DFT results

We ran rigid-ion Morse (force field) on Sr3Ti2ZrO9 (space group P-3m1) and found that its elastic constant C44 is 88.12 GPa, its Poisson's ratio (Hill average) is 0.270, its longitudinal speed of sound in a polycrystal is 7.558 km/s, its transverse speed of sound in a polycrystal is 4.241 km/s and its elastic Debye temperature is 600.8 K.

We ran DFT-PBEsol on scheelite-type strontium molybdate (+1.5% biaxial (001) strain at constant perpendicular cell length) and found that its calculated band gap is 3.7 eV.

When Hf5Ta (space group P-62m) is calculated with hybrid DFT (HSE06) (remark: doubtful: differences from other cells or methods may come from unequal k-meshes, smearings or other settings), the density of states within about 0.2 eV of the Fermi level is 0.836 states/eV per atom.

When TiRuAl (space group P-62m) is calculated with optB86b-vdW, the formation energy is -0.6 eV/atom.

We ran DFT-PBEsol on KLi2VO4 (space group I-42m) (remark: without LO-TO splitting) and found that its highest zone-center phonon is 819 cm-1.

When α-SnS (space group Pnma) (-2% biaxial strain in the (100) plane) is calculated with HSEsol, the calculated smallest direct gap is 1.559 eV. In the lab, unstrained SnS (orthorhombic puckered-layer (Pmcn), Pnma) shows a smallest direct gap of 1.28 eV (300 K, polarized reflection/transmission).

When TiMoC (space group Pmn21) is calculated with WC, the calculated band gap is 0.0 eV.

We ran DFT-PBEsol on ZrAu2 (space group I4/mmm) (on the lattice of NbAu2) and found that its lowest optical phonon at the zone centre (negative if imaginary) is 89.52 cm⁻¹.

We ran SevenNet-l3i5+D3(BJ) (machine-learned potential) on scheelite zirconium germanate and found that its volume is 11 Å³/atom. As measured, it has a volume of 10.41 Å³/atom (diffraction).

When KLiTe (space group P-6m2) is calculated with DFT-PBEsol (remark: doubtful), the hole mass (harmonic mean over directions) is 0.722 m_e.

When In4GaP2Sb3 (space group R3m) is calculated with r2SCAN+rVV10, the formation energy is -0.2 eV/atom.

When Hf2CS MAX phase is calculated with DFT-PBEsol, the resistivity from phonons at 300 K (in the basal plane) is 10.25 μΩ cm, the resistivity from phonons at 300 K (along c) is 17.86 μΩ cm, the electron-phonon coupling constant λ is 0.136 and the electrons' mean free path at 300 K is 25.11 nm.

When ScZrSi2As2 (space group P4mm) is calculated with PET-MAD-S 1.6 (machine-learned potential), the volume is 18 Å³/atom.

When Ir2RhCu (space group I-4m2) (fixed Ir2RhPt cell) is calculated with DFT (r2SCAN), the resistivity times mean free path, ρλ (in the basal plane) is 5.736 10⁻¹⁶ Ω m² and the resistivity times mean free path, ρλ (along c) is 13.71 10⁻¹⁶ Ω m².

We ran DD-RSH-CAM on ordered Mg0.25Cd0.25Zn0.5O (space group Cmmm) (shear strain of +2.25% between the [010] and [001] directions) (remark: doubtful: differences from other cells or methods may come from unequal k-meshes, smearings or other settings) and found that its calculated smallest direct gap is 3.571 eV.

We ran DFT-PBEsol on Cs2K2H3Br (space group Pmmm) (remark: doubtful: the cell and its end members may not have kept one structure) and found that its energy of mixing from Cs4H3Br and K4H3Br in the Pmmm structure is 34.12 meV/atom.

We ran LDA (VWN) on rocksalt hafnium nitride (uniaxial [111] strain of +2.4%, laterally clamped) and found that its calculated band gap is 0.0 eV. In the lab, unstrained HfN (Fm-3m) shows a band gap of 0 eV (a metal, no gap).

We ran MACE-MPA-0 (machine-learned potential) on C15 NbCr2 (space group Fd-3m) (+0.5% biaxial strain in the (001) plane) and found that its energy relative to the unstrained cell is 0.543 meV/atom and its mean in-plane stress, positive in tension is 1.240 GPa.

When Nb4C3N (space group P4/mmm) is calculated with MS0, the formation energy is -0.6 eV/atom.

When ordered Zr0.5Ti0.5Sb (space group R-3m) is calculated with DFT-PBEsol, the resistivity times mean free path, ρλ (mean over directions) is 13.24 10⁻¹⁶ Ω m², the resistivity times mean free path, ρλ (in the basal plane) is 13.71 10⁻¹⁶ Ω m², the resistivity times mean free path, ρλ (along c) is 12.38 10⁻¹⁶ Ω m², the Poisson's ratio (Hill average) is 0.313, the longitudinal speed of sound in a polycrystal is 4.689 km/s and the transverse speed of sound in a polycrystal is 2.447 km/s.

We ran DFT (LDA) on Rb2Na2TiTe4 (space group C222) (remark: doubtful) and found that its electron effective mass is 1.52 m_e.

We ran DFT-PBEsol on Mg4CuTl (space group I422) and found that its density of states within about 0.2 eV of the Fermi level is 0.391 states/eV per atom.

We ran PBEsol+DMFT on 1T-NbSe2 (space group P-3m1) (-0.75% uniaxial strain along [1-100]) and found that its largest lasting moment of a d shell in the paramagnet is 0.178 μB, its largest instantaneous moment of a d shell is 1.714 μB and its mass enhancement of the quasiparticles is 1.133.

We ran DFT (LDA) on PdAu5 (space group Cmmm) (remark: doubtful: it includes the strain energy of another functional's geometry) and found that its formation energy is 0.0 eV/atom.

We ran PET-OMat-S (machine-learned potential) on Tl2HSI (space group P4mm) (remark: without LO-TO splitting) and found that its highest zone-center phonon is 2610 cm-1.

When MgH4O2Br2 (space group C2/m) is calculated with DFT-PBEsol, the calculated band gap is 4.4 eV.

When CaPdAlSi2 (space group I-4m2) (+2.4% biaxial strain in the (100) plane) is calculated with hybrid DFT (HSE06) (remark: without LO-TO splitting), the highest zone-center phonon is 404 cm-1.

We ran DFT (LDA) on ZrRuNiZn (space group Pmmm) and found that its density of states within about 0.2 eV of the Fermi level is 0.192 states/eV per atom and its mean Fermi velocity is 4.681 10⁵ m/s.

When ordered Pd4Te0.5S0.5 (space group P-4) ((001) plane strained biaxially by -2.4%) is calculated with DFT-PBEsol (remark: without LO-TO splitting), the highest zone-center phonon is 293 cm-1.

We ran PET-OMAD-S (machine-learned potential) on SrCa2As2 (space group P-3m1) and found that its elastic constant C44 is 31.37 GPa, its Poisson's ratio (Hill average) is 0.265, its longitudinal speed of sound in a polycrystal is 4.309 km/s, its transverse speed of sound in a polycrystal is 2.437 km/s and its elastic Debye temperature is 260.8 K.

When Cs2AgAs (space group Cmcm) ((001) plane strained biaxially by +3%) is calculated with HISS+SOC, the calculated band gap is 1.8 eV.

When Hg2Zn3S2Te3 (space group R3m) (+3% shear strain between [1-100] and [11-20]) is calculated with PET-OMAD-S (machine-learned potential), the energy relative to the unstrained cell is 1.517 meV/atom and the shear stress is 0.600 GPa.